Crystal  Space group  System  measured  Theory  Remark  Result
BaCCoO2  No. 123  -  -  DFT-r2SCAN  -  net magnetization 0.09 μB/atom
S8Sn3Zr  -  two-dimensional crystal, uniaxial strain of +1.5% in the sheet plane, transverse to the shortest primitive vector, no Poisson relaxation  -  DFT-r2SCAN  -  calculated direct band gap 1.466 eV
ZrSiC2  P63mc  +1% biaxial strain in the (0001) plane  -  DFT-PBEsol  doubtful  mean electronic dielectric constant ε_∞ 14.22; directionally averaged long-wavelength refractive index 3.771
C2Si  No. 156  -  -  GW (G0W0 from PBE)  -  calculated direct band gap 3.992 eV
CNTiW  No. 160  -  -  DFT-PBE  -  ρ 10.54 g cm⁻³; average nearest-neighbour interatomic distance 2.134 angstrom; length of lattice vector a 3.051 angstrom; lattice parameter c 15.11 angstrom; mean W-site bond distance (CN = 6) 2.180 angstrom
ordered In0.5Ga0.5N  No. 156  (10-10) plane strained biaxially by +0.5%  -  DFT-PBE  -  E_strain 0.536 meV/atom; avg. in-plane stress (+ = tension) 1.347 GPa
CuSbSe2  R3m  -  -  optB88-vdW  -  volume per atom 27.0 Å^3/atom
AsSe  No. 225  -  As4Se4 (monoclinic, P21/c): formation enthalpy -154 kJ/mol (298.15 K)  DFT (LDA)  -  E_f 0.05 eV per atom
CrCuSeTe  No. 156  under uniaxial strain of +1.6% in the [0001] direction  -  DFT-PBEsol  -  length of lattice vector a 3.856 angstrom; lattice parameter c 5.827 angstrom; ρ 7.127 g cm⁻³; average nearest-neighbour interatomic distance 2.629 angstrom; shortest Te–neighbor distance in the first coordination shell 2.710 angstrom; d_max from Te to its first coordination shell 2.717 angstrom
FeNi6Pt  No. 123  (001) plane strained biaxially by +4.5%  -  DFT-PBEsol  -  net magnetization 0.83 μB/atom
Se2SnZn  No. 166  -  -  AM05  -  calculated band gap 0.27 eV
NbW2S6  -  sheet, +2.4% uniaxial strain along a shortest lattice vector  -  GFN1-xTB (tight binding)  -  near-Fermi-level density of states (DOS, window half-width ≈ 0.2 eV) 0.601 states/eV per atom; E_strain 4.166 meV/atom; uniaxial membrane stress (negative in compression) 1.910 N/m
AlO6Y3  No. 146  at the lattice parameters of In3AlO6  -  DFT-PBE  doubtful  electron effective mass m* 0.62 m_0
Cr3PtSeTe3  No. 156  -  -  DFT-PBEsol  -  E_f -0.02 eV per atom
ordered Sr0.5Ca0.5Zr0.5Ti0.5O3  No. 113  -  -  DFT-r2SCAN  -  volume per atom 12.5 Å^3/atom
CuH2KO2  No. 5  -  -  MACE-MPA-0+D3(BJ) (machine-learned potential)  -  volume per atom 14.3 Å^3/atom
TiMoSi  P-62m  -  -  DFT-PBE  doubtful: it includes the strain energy of another functional's geometry  E_f -0.57 eV per atom
ordered W0.5Mo0.5Se1.5Te0.5  No. 156  -  -  DFT-HSE06  -  calculated band gap 0.73 eV
In4N3As  Amm2  +2% biaxial strain in the (010) plane  -  PET-OMAD-S (machine-learned potential)  -  volume per atom 18.7 Å^3/atom
BaPbZr2O6  Pmm2  -1.6% uniaxial strain along [001]  -  PBE0@PBE  -  calculated band gap 5.55 eV
HfNTa  No. 6  50% unlike-species pairs, Pm ordering  -  DFT (LDA)  -  near-Fermi-level density of states (DOS, window half-width ≈ 0.4 eV) 0.378 states/eV per atom
ordered Hf0.5Ti0.5TaSi2  No. 160  -  -  DFT-r2SCAN  -  length of lattice vector a 3.659 angstrom; lattice parameter c 35.86 angstrom; ρ 8.394 g cm⁻³; average nearest-neighbour interatomic distance 2.569 angstrom
ordered Ta0.25Nb0.75Sb  No. 8  -  -  MACE-MPA-0+D3(BJ) (machine-learned potential)  -  volume per atom 20.8 Å^3/atom
BrOV  -  two-dimensional crystal  -  DFT-PBEsol  -  workfunction 4.93 eV
ordered Hf0.75Zr0.25O2  No. 47  -  -  vdW-DF-cx  -  calculated direct band gap 3.422 eV
Fe  No. 139  -  Fe (γ (fcc), Fm-3m): ordered moment 0.7 μB (for Fe, approximate, metastable γ-Fe at low temperature)  DFT-r2SCAN  -  near-Fermi-level density of states (DOS, window half-width ≈ 0.4 eV) 1.104 states/eV per atom; maximum local spin moment 2.504 μB
ordered NaTa0.5Nb0.5O3  No. 225  -  -  RPBE  -  calculated direct band gap 1.953 eV
cubic O3W  -  (001) plane strained biaxially by +1%  unstrained O3W (P21/c): band gap 2.68 eV (bulk)  DFT-PBEsol  -  calculated band gap 0.49 eV
Al2Cu  I4/mmm  -1% uniaxial strain along [100]  unstrained Al2Cu (I4/mcm): volume 14.96 Å³/atom (diffraction)  DFT-PBEsol  -  volume per atom 14.2 Å^3/atom
MnS  No. 119  (001) plane strained biaxially by -2%  -  DFT-PBE  -  lattice strain perpendicular to the (001) planes 2.721 %
EuZn3  Fm-3m  -  -  DFT-PBEsol  -  ρ 7.956 g cm⁻³; average nearest-neighbour interatomic distance 2.868 angstrom; length of lattice vector a 6.624 angstrom; mean Zn-site bond distance (CN = 8) 2.868 angstrom
ZrVSe4  Pc  -  -  DFT-PBE  -  net magnetization 0.17 μB/atom